Calculated properties

Zn3S2Se (Imm2) by PBEsol => calculated band gap 1.69 eV
chalcopyrite CdGeP$_2$ (I$\bar{4}$2d) by r2SCAN => calculated band gap 1.24 eV [measured: band gap = 1.72 eV (chalcopyrite)]
Ga$_2$AlBN$_4$ (P3m1), at 4 gigapascals by HSE06@PBE => calculated band gap 4.55 eV
Ti2Pt2GeSi (R3m), +0.8% biaxial strain in the (0001) plane by PBE => calculated band gap 0.81 eV
WSnO$_4$ (Pnna), +2.4% biaxial strain parallel to (010) by HSE06@PBE => calculated band gap 2.63 eV [measured: unstrained WSnO4 (α, orthorhombic, Pnna): band gap = 1.7 eV]
SnSrTi$_2$O$_6$ (P4/mmm) by LAK => calculated band gap 1.99 eV
NaO (P$\bar{6}$2m), -0.8% biaxial strain parallel to (11$\bar{2}$0) by PBE => calculated band gap 1.79 eV
AlB3N4 (Imm2) by rVV10 => calculated band gap 2.97 eV
P2Se5 (Fdd2), -2.4% biaxial strain in the (100) plane by optB88-vdW => calculated band gap 0.31 eV
ordered Sb$_{0.5}$P$_{2.5}$Ga$_{1.5}$Al$_{0.5}$ (R3m) by r2SCAN => calculated band gap 0.00 eV
wurtzite AlSb by HSE03 => calculated band gap 1.42 eV [measured: AlSb (sphalerite, F-43m): band gap = 1.6 eV (298 K)]
ordered Cd$_{0.5}$Zn$_{0.5}$Se$_{0.5}$Te$_{0.5}$ (Ima2) by HSE06@PBE => calculated band gap 1.05 eV
Ni$_2$Ag$_3$Cu$_2$Ga (Pmmm) by PBE => calculated band gap 0.00 eV
TiPt$_2$NiSi$_4$ (Pm), +2% biaxial strain parallel to (010) by LDA => calculated band gap 0.00 eV
ordered GaTe$_{0.25}$Se$_{0.75}$ (P3m1), uniaxial strain ε = -0.5% along [0001] by PBEsol => calculated band gap 0.31 eV
ordered InGa$_{0.5}$Al$_{0.5}$O$_3$ (R3) by GW (G₀W₀@PBE) => calculated band gap 3.71 eV
MgCNi$_3$ (Pm$\bar{3}$m), -2.4% biaxial strain parallel to (001) by PBEsol => calculated band gap 0.00 eV [measured: unstrained MgCNi3 (Pm-3m): band gap = 0 eV (a metal, no gap)]
SnCaHf$_2$O$_6$ (Pmm2), at 6 gigapascals by HSE06@PBE => calculated band gap 3.81 eV
LiGa2 (Fm-3m) by PBE+SOC => calculated band gap 0.00 eV
Sn$_3$ZnO$_4$ (P4mm) by revTPSS => calculated band gap 0.48 eV
In$_2$GaBi$_3$S$_9$, 2D slab by HSEsol => calculated band gap 2.13 eV
PdIrGe (P6$_3$/mmc) by PBE => calculated band gap 0.00 eV
ordered Sc$_{0.75}$Al$_{0.25}$N (Cmmm), uniaxial strain ε = +1% along [001] by LDA (remark: doubtful: the gap is so narrow that the bands may be crossed or inverted) => calculated band gap 0.04 eV
ordered Hf$_{0.5}$Zr$_{0.5}$Se$_{0.75}$S$_{1.25}$, 2D slab, biaxial in-plane strain ε = +1.5% by PBE => calculated band gap 0.95 eV